When tetragonal Zn₆NiCoRh₄ (space group I4/mmm) is calculated with MACE-MPA-0 (machine-learned potential), the bulk modulus B is 152 GPa.
We ran PBEsol+U+D4 on rhombohedral USrMg₂O₆ (space group R3̄) (remark: doubtful) and found that its electron effective mass is 7.11 m₀.
We ran r²SCAN on trigonal BaSi₂ and found that its unit-cell parameter a is 4.053 Å, its c-axis lattice parameter is 5.376 Å, its ρ_calc is 4.200 g cm⁻³, its average nearest-neighbour interatomic distance is 2.730 Å, its shortest Ba–neighbor distance in the first coordination shell is 3.313 Å and its maximum first-shell bond length around barium is 3.313 Å. In the lab, BaSi2 (P-3m1) shows a = 4.047, c = 5.33 Å (experimental value quoted from Evers) and a density of 4.26 g/cm³ (high-pressure form, EuGe2 type).
When Sr3Ga3Si2SbO14 (space group P321) is calculated with SevenNet-0 (machine-learned potential), the bulk modulus B is 98 GPa.
We ran GFN1-xTB (tight binding) on Pt (under uniaxial strain of -2.4% in the [001] direction) and found that its average volume per atom is 17.3 Å³/atom. Experimentally, unstrained Pt (Fm-3m) has a volume of 15.09 Å³/atom (diffraction).
We ran WC on Sc2Te (space group P63mc) and found that its average volume per atom is 25.5 Å³/atom.
When hexagonal CoPu₂ (space group P6̄2m) ((0001)-plane biaxial strain: +3.6%) is calculated with PBEsol, the lattice strain Δd/d_0 of the (0001) planes is -6.576 %.
When rhombohedral ZnCd₄S₅ (space group R3m) is calculated with GW (G0W0@r2SCAN), the calculated electronic band gap is 2.24 eV.
When tetragonal KHCl₂ (space group I4/mcm) is calculated with r2SCAN+rVV10, the electron effective mass is 0.42 m₀.
When cubic GaTi₇N₂ (space group Fm3̄m) is calculated with AM05, the DOS within ~0.2 eV of E_F is 1.000 states/eV per atom.
When orthorhombic Ni₃Ir₂CoGeSi₅ (space group Pmm2) is calculated with rMS-RPBEl, the DOS within ~0.4 eV of E_F is 0.302 states/eV per atom, the spin polarisation near the Fermi level is -8.76 % and the largest on-site spin moment is 0.598 μB.
When hexagonal GaPO₄ (space group P6₂22) is calculated with HSE06, the electron effective mass is 0.49 m₀.
When monoclinic Ca₅S₄Se (space group C2/m) (+2.25% [001]/[010] shear strain) is calculated with r2SCAN+rVV10, the calculated E_g (direct) is 3.095 eV.
We ran r2SCAN+rVV10 on tetragonal IrMoTiO₉ (space group P4mm) (remark: doubtful: it includes the strain energy of another functional's geometry) and found that its enthalpy of formation is -1.48 eV atom⁻¹.
We ran MS2 on hexagonal Ga₂Au₃Sr (space group P6/mmm) and found that its average volume per atom is 20.1 Å³/atom.
When Gd2MoO6 (space group I-42m) is calculated with MVS, the largest on-site spin moment is 6.754 μB.
When rhombohedral Cu₄AgNi₂Ru (space group R3̄m) is calculated with BEEF-vdW, the DOS within ~0.2 eV of E_F is 0.841 states/eV per atom, the spin polarisation near the Fermi level is -38.83 % and the largest on-site spin moment is 1.055 μB.
When orthorhombic HgMgS₂ (space group Pmc2₁) is calculated with PBEsol, the electron effective mass is 0.16 m₀.
We ran PBEsol on rhombohedral NiBaF₆ (space group R3̄m) and found that its average volume per atom is 13.3 Å³/atom.
When trigonal Rh₂HfP₂ (space group P3̄m1) is calculated with PBEsol+DMFT, the highest long-lived on-site d-electron moment in the paramagnetic (PM) phase is 0.059 μB, the instantaneous d-shell moment (maximum over sites) is 1.195 μB and the m*/m_band is 1.055.
We ran PET-OMAD-S (machine-learned potential) on orthorhombic Al₄Cu₂WNb (space group C222) (C222-type ordering) and found that its bulk modulus B is 140 GPa.
When MgAu4As2 (space group P42/mnm) (on the lattice of MgAu4P2) is calculated with HSE06, the DOS within ~0.4 eV of E_F is 0.141 states/eV per atom.
We ran LDA on cubic ReCdBa₂O₆ (space group Fm3̄m) and found that its net magnetic moment μ is 0.04 μB per atom. In the lab, ReCdBa2O6 (I4/m) shows a saturation moment per atom of 0.021 μB (polycrystal, 2 K, magnetometry at 7 T).
We ran PBEsol on orthorhombic LiInO (space group Pmmm) (under 2.5 GPa) and found that its DOS within ~0.4 eV of E_F is 0.164 states/eV per atom.
We ran BEEF-vdW on monoclinic HgNbI₄ (space group C2/m) (remark: doubtful: it includes the strain energy of another functional's geometry) and found that its enthalpy of formation is -0.49 eV atom⁻¹.
When monoclinic GaWP (space group C2) ((001)-plane biaxial strain: +1.5%) is calculated with r²SCAN, the maximum first-shell bond length around phosphorus is 3.174 Å and the lattice strain Δd/d_0 of the (001) planes is -0.903 %.
When rhombohedral RhLa₂ (space group R3̄m) is calculated with PBEsol, the DOS within ~0.2 eV of E_F is 1.048 states/eV per atom and the Fermi velocity averaged over the Fermi surface is 3.754 10⁵ m/s.
We ran r2SCAN+D3(BJ) on cinnabar-type HgO and found that its electron effective mass is 2.16 m₀.
When monoclinic AlTeS (space group P2₁/c) (+1.5% [010]/[001] shear strain) is calculated with r²SCAN, the elastic strain energy is 1.289 meV per atom and the τ_shear is 1.285 GPa.
When M-type TaLuO₄ ((100)-plane biaxial strain: -1%) is calculated with PBEsol, the average volume per atom is 11.6 Å³/atom. In experiments on unstrained TaLuO4 (P2/c), the volume is 11.92 Å³/atom (diffraction).
When cubic SnCs₂F₆ (space group Fm3̄m) is calculated with RS-DDH, the calculated E_g (direct) is 11.22 eV.
When tetragonal Pd₄RuFe₃Sc₈ (space group I4/mmm) (under 9 GPa) is calculated with PET-MAD-S 1.6 (machine-learned potential), the average volume per atom is 15.4 Å³/atom.